Computed values

* MgZnSSe (P3m1): DFT (PBEsol) mean atomic volume 22.5 Å³ per atom
* rhombohedral GaAg2Sr (#166): r2SCAN meta-GGA E_form -0.27 eV atom⁻¹
* NaLiTaNbO6 (R3), -0.5% uniaxial strain along [1-100]: DFT (PBE) directionally averaged hole effective mass (harmonic mean) 2.961 mₑ, strain energy per atom 0.184 meV atom⁻¹, uniaxial normal stress (compression negative) -0.808 GPa
* tetragonal Sn2BiKO6 (#123): r2SCAN meta-GGA calculated band gap 2.47 eV
* trigonal TaSiC2 (#156), +4.5% biaxial strain in the (0001) plane, other dimensions held: DFT (PBE) electronic density of states near the Fermi level (within about 0.2 eV) 0.493 states/eV per atom, avg. Fermi velocity v_F 3.337 10⁵ m/s, strain energy per atom 64.73 meV atom⁻¹, mean in-plane normal stress in the tension-positive convention 17.33 GPa
* tetragonal BaLi4N2 (#141): MACE-MPA-0 (machine-learned potential) polycrystalline shear modulus in the Voigt-Reuss-Hill approximation 21.42 GPa, isotropic Young's modulus in the Voigt–Reuss–Hill (VRH) scheme 55.39 GPa, c11 90.98 GPa, c12 16.98 GPa, c13 20.48 GPa, c33 105.4 GPa
* sphalerite ZnSe: PBEsol+D3(BJ) Debye temperature derived from elastic moduli 244.0 K; vs experiment: Debye temperature 273 K (from elastic constants, from measured elastic constants)
* monoclinic SnO2 (#9): PET-MAD-S 1.6 (machine-learned potential) mean atomic volume 21.7 Å³ per atom; vs experiment: SnO2 (P42/mnm): volume 11.92 Å³/atom (diffraction)
* hcp Pd (P63/mmc): DFT (PBE) (remark: doubtful) total energy with respect to the face-centered cubic phase 26.41 meV atom⁻¹
* SnGe2O6 (C2): DFT (PBE) calculated band gap 2.51 eV
* tetragonal Fe3Mn (#123), +2% biaxial strain in the (110) plane: RPBE electronic density of states near the Fermi level (within about 0.2 eV) 1.143 states/eV per atom, avg. Fermi velocity v_F 2.604 10⁵ m/s, electron spin polarization in an energy window around E_F 50.20 %, largest on-site spin moment 2.221 Bohr magnetons, strain energy per atom 5.764 meV atom⁻¹, mean in-plane normal stress in the tension-positive convention 4.470 GPa
* trigonal GeVCSn (#156): DFT (PBEsol) net magnetization 0.56 μB per atom